DFT results

Calculations on Zr2AlB6 (space group R-3m, #166) with LDA yield a V/N of 9.4 Å3/atom.
When HfB (Pnma) is measured, the density is 12.19 g/cm³ (orthorhombic, theoretical density) and a = 6.521, b = 3.221 Å (X-ray diffraction, on the paper's own axes). Calculations on FeB-type HfB with r²SCAN yield a volumetric mass density of 12.21 g cm⁻³, an average nearest-neighbour interatomic distance of 2.197 angstrom, a cell length a of 6.516 angstrom, a cell length b of 3.214 angstrom, a length of lattice vector c of 4.916 angstrom and a mean bond length between the Hf site and its 7 nearest neighbours of 2.548 angstrom.
With r²SCAN, we obtain for ScZrNi2 (space group Fm-3m, #225) a heat of formation of -0.41 eV atom⁻¹.
With SCAN+rVV10, we obtain for MnSnF6 (space group P-1, #2) (remark: not the ground state) a maximum site-projected spin moment of 4.622 Bohr magnetons.
With GGA-PBEsol, we obtain for half-Heusler HfIrSb a stiffness matrix element C44 of 81.30 GPa, a VRH Poisson's ratio of 0.306, a longitudinal sound velocity v_l (polycrystalline) of 4.536 km s⁻¹, a polycrystalline transverse sound velocity of 2.400 km s⁻¹ and an elastic Debye temperature θ_D of 291.9 K.
Calculations on SnGeSe4 (space group C2/m, #12) with LDA yield a lowest ω_opt(Γ) (< 0 if imaginary) of 58.37 cm⁻¹.
With r²SCAN, we obtain for TiIr2Ga (space group Fm-3m, #225) (on the lattice of MnIr2Ga) (remark: doubtful) a lowest ω_opt(Γ) (< 0 if imaginary) of -35.22 cm⁻¹.
Calculations on Ni2Te (space group Cmcm, #63) (+1.5% biaxial strain in the (010) plane, other dimensions held) with r2SCAN+rVV10 yield a lowest ω_opt(Γ) (< 0 if imaginary) of 77.12 cm⁻¹.
With GGA-PBEsol, we obtain for Ta5NbN10 (space group Amm2) (remark: doubtful) an ε_s of 47.1.
With GGA-PBEsol, we obtain for BaAu2Ni (space group R-3m, #166) an electron-phonon resistivity at 300 K of 16.3 μΩ cm.
Calculations on SbAsOS2 (space group Cmc2_1, #36) with MACE-MPA-0+D3(BJ) (machine-learned potential) (remark: doubtful: the cell and its end members may not have kept one structure) yield a ΔH_mix relative to As2OS2 (Cmc21) and Sb2OS2 (Cmc21) of -7.982 meV atom⁻¹.
Calculations on MgZn4S3Te2 (space group Cm, #8) with GGA-PBEsol yield a Γ-point frequency of the computational cell's topmost phonon branch of 343.7 cm⁻¹.
Calculations on YScV2O8 (space group I-4, #82) with PET-OMAD-S (machine-learned potential) yield a V/N of 10.9 Å3/atom.
Calculations on Ca2PtSn (space group P4/mmm, #123) with GGA-PBEsol yield a ρ × λ parallel to the c axis of 29.08 10⁻¹⁶ Ω m², a VRH Poisson's ratio of 0.281, a longitudinal sound velocity v_l (polycrystalline) of 3.604 km s⁻¹, a polycrystalline transverse sound velocity of 1.990 km s⁻¹ and an elastic Debye temperature θ_D of 229.9 K.
Calculations on LiYTe2 (space group I4_1/amd, #141) with TASK yield a CBM effective mass of 0.35 m_0.
With PET-OMat-S (machine-learned potential), we obtain for Cd2HgSnS4 (space group Pmm2) (on the lattice of Cd2HgZnS4) a lowest ω_opt(Γ) (< 0 if imaginary) of -59.44 cm⁻¹.
With MACE-MPA-0 (machine-learned potential), we obtain for Au9CdIn2 (space group P-3m1, #164) a bulk modulus B of 110 GPa.
In experiments on unstrained ZnS (8-layer polytype, P63mc), the volume is 19.71 Å³/atom (diffraction). Calculations on 8H-ZnS (space group P6_3mc, #186) (-1.2% biaxial strain in the (10-10) plane) with MACE-MPA-0 (machine-learned potential) yield a V/N of 19.9 Å3/atom.
With LDA, we obtain for LuZr2NbO8 (space group I-4, #82) a calculated band gap of 3.32 eV.
Measurements on BaSnO3 (cubic perovskite, Pm-3m) find a highest zone-centre phonon of 723 cm⁻¹ (single crystal, LO3 mode, flux-grown, far-IR spectroscopy). With r2SCAN+D3(BJ)-ATM, we obtain for BaSnO3 (space group R-3) (remark: without LO-TO splitting) a highest-frequency Γ mode without LO–TO splitting of 614 cm⁻¹.
With HSE, we obtain for BaNi2SbAs (space group I4mm, #107) a heat of formation of -0.65 eV atom⁻¹.
With GGA-PBEsol, we obtain for Cu2ZnI4 (space group I-42m) (+1% uniaxial strain along [100]) (remark: without LO-TO splitting) a highest-frequency Γ mode without LO–TO splitting of 175 cm⁻¹.
With r2SCAN+rVV10, we obtain for CaLaCoNi (space group Amm2, #38) a density of electronic states g(E) within roughly 0.2 eV on either side of the Fermi level of 0.639 states/eV per atom and an average v_F of 2.371 10⁵ m/s.
Calculations on TiTaMnPt (space group F-43m, #216) with MACE-MPA-0 (machine-learned potential) (remark: doubtful: the cell is unstable against strain in DFT) yield a longitudinal sound velocity v_l (polycrystalline) of 3.771 km s⁻¹, a polycrystalline transverse sound velocity of 1.039 km s⁻¹ and an elastic Debye temperature θ_D of 142.4 K.
Calculations on HfZrTiTe3S3 (space group P1) with rVV10 yield a heat of formation of -1.16 eV atom⁻¹.
With r²SCAN, we obtain for PbTe2 (space group Pa-3, #205) (remark: doubtful) a lattice thermal conductivity at 300 K, averaged over x, y and z of 0.546 W/m·K and an isotropic average of the lattice thermal conductivity tensor at 300 K in the absence of isotopic disorder of 0.546 W/m·K.
With GGA-PBEsol, we obtain for Cs4Pt2S2TeSe (space group Cm, #8) (at 4 GPa) (remark: doubtful) an ε_s of 9.6.
Calculations on BaCaSn (space group P4/nmm, #129) with GGA-PBEsol yield a heat of formation of -0.71 eV atom⁻¹.
Calculations on NbPtIn (space group F-43m, #216) with r2SCAN-L yield a CBM effective mass of 0.13 m_0.
With LDA, we obtain for TiNiCuAl (space group F-43m, #216) a lowest ω_opt(Γ) (< 0 if imaginary) of 135.8 cm⁻¹.
With r²SCAN, we obtain for FrK2I2Br (space group Cm, #8) a volumetric mass density of 3.751 g cm⁻³, an average nearest-neighbour interatomic distance of 3.510 angstrom, a cell length a of 26.77 angstrom, a cell length b of 5.063 angstrom, a length of lattice vector c of 8.778 angstrom and a lattice angle β of the conventional cell of 109.1 deg.
With OFR2, we obtain for Y2LuGaN (space group P4/mmm) (on the lattice of Y2ScGaN) a density of electronic states g(E) within roughly 0.2 eV on either side of the Fermi level of 0.369 states/eV per atom.